DFT results

Calculations on Sc2Se (Pnma, orthorhombic) with r2SCAN+D3(BJ)-ATM yield a volume per atom of 20.1 Å³/atom. With r2SCAN, we obtain for CaTi2Ir3 (P4/mmm, tetragonal) a volume per atom of 16.5 Å³/atom. Calculations on Ga8Te5Se3 (Pm) with rev-vdW-DF2 yield a volume per atom of 28.7 Å³/atom. With PET-MAD-S 1.6+D3(BJ) (machine-learned potential), we obtain for CdSnF6 (P4/mmm, tetragonal) a volume per atom of 19.1 Å³/atom. In the lab, CdSnF6 (R-3) shows a volume of 15.06 Å³/atom (diffraction). Calculations on Sr5AgO6 (C2/m, monoclinic) with PBEsol yield a volume per atom of 16.1 Å³/atom. With r2SCAN+D3(BJ)-ATM, we obtain for ZrMo2B4 (Immm) a volume per atom of 10.2 Å³/atom. With r2SCAN, we obtain for Ti3VN4 (Pm-3m, cubic) a volume per atom of 9.4 Å³/atom. With r2SCAN+D3(BJ), we obtain for Sn2ZrTiS4Se4 (P-1) a volume per atom of 23.7 Å³/atom. With rVV10, we obtain for ordered MoSSe0.5Te0.5 (Pm, monoclinic) a volume per atom of 21.3 Å³/atom. With HSE06, we obtain for KCdIrCl6 (C2, monoclinic) a volume per atom of 28.6 Å³/atom. With BEEF-vdW, we obtain for LiAgAl2Se4 (I-4, tetragonal) a volume per atom of 24.8 Å³/atom. With SG4, we obtain for NbPb2 (Fddd) a volume per atom of 23.5 Å³/atom. With PET-OMat-S (machine-learned potential), we obtain for BaPbRhGe2 (Fmm2) a volume per atom of 24.5 Å³/atom. With MACE-MPA-0 (machine-learned potential), we obtain for TaRuCu4 (F-43m) a volume per atom of 12.7 Å³/atom. Calculations on Zr5In3 (Fmmm) with r2SCAN yield a volume per atom of 22.3 Å³/atom. Calculations on RhNiZn2 (Fm-3m, cubic) with vdW-DF3-opt2 yield a volume per atom of 12.5 Å³/atom. With PBEsol, we obtain for ordered Cs0.25Rb0.75BrF (Amm2, orthorhombic) a volume per atom of 27.3 Å³/atom. With PBEsol, we obtain for La4SbSe3 (Pmmm) a volume per atom of 28.9 Å³/atom. Calculations on ordered Cd0.1Hg0.3Zn0.6S (Pm, monoclinic) with SevenNet-l3i5 (machine-learned potential) yield a volume per atom of 22.7 Å³/atom. Calculations on hexagonal YH3O3 (P6_3/m, hexagonal) with HSE06 yield a volume per atom of 8.6 Å³/atom. In the lab, YH3O3 (P63/m) shows a volume of 8.59 Å³/atom (diffraction). With r2SCAN, we obtain for ordered Si0.25Ge0.75O2 (Cc, monoclinic) a volume per atom of 12.8 Å³/atom. With r2SCAN, we obtain for ordered Ba0.75Sr0.25O (Cmmm, orthorhombic) a volume per atom of 20.3 Å³/atom. Calculations on Ca4Zn3In (Fmmm, orthorhombic) with PBEsol yield a volume per atom of 24.7 Å³/atom. Calculations on Zr4FeAg (P4/mcc, tetragonal) with r2SCAN yield a volume per atom of 20.1 Å³/atom.